First-principles data

(100)-oriented tetragonal Ag2CuSnSe4 surface in #121, thickness t = 5.7 Å / hybrid DFT (HSE06) / theoretical band gap: 0.00 eV
monoclinic Bi2O2Se in #15 / hybrid DFT (HSE06) / theoretical band gap: 1.92 eV
trigonal Ge2Te3 in #162 / hybrid DFT (HSE06) / theoretical band gap: 0.00 eV
(11-20)-oriented rhombohedral VTlF2 surface in #166, thickness t = 4.9 Å / PBEsol+DMFT / theoretical band gap: 0.00 eV
hexagonal Ba5Ca in #189 / r2SCAN+SOC / theoretical band gap: 0.00 eV
Cd4ZnTe5 in Cm, (010) surface, 4.5 Å film / hybrid DFT (HSE06) / theoretical band gap: 2.81 eV; vs experimental value: Cd0.8Zn0.2Te (alloy, F-43m): optical gap 1.57 eV (300 K, transmission cut-on energy, optical transmission)
trigonal Ta3TiPt2Al6 in #156 / DFT-PBEsol / theoretical band gap: 0.00 eV
(101)-oriented rutile VO2 surface, thickness t = 9.5 Å / DFT (r2SCAN) / theoretical band gap: 0.00 eV; vs experimental value: bulk VO2 (phase not stated): band gap 0.6 eV (approximate value)
MgLa2P2 in P4/mbm, (100) surface, 11.5 Å film / r2SCAN+SOC / theoretical band gap: 0.00 eV
tetragonal U2Rh2In in #127 / BEEF-vdW / theoretical band gap: 0.00 eV; vs experimental value: band gap 0 eV (a metal, no gap)
(010)-oriented monoclinic PtPd5 surface in #12, thickness t = 4.1 Å / hybrid DFT (HSE06) / theoretical band gap: 0.00 eV
(110)-oriented tetragonal CdHgTe2 surface in #122, thickness t = 6.9 Å / hybrid DFT (HSE06) / theoretical band gap: 1.78 eV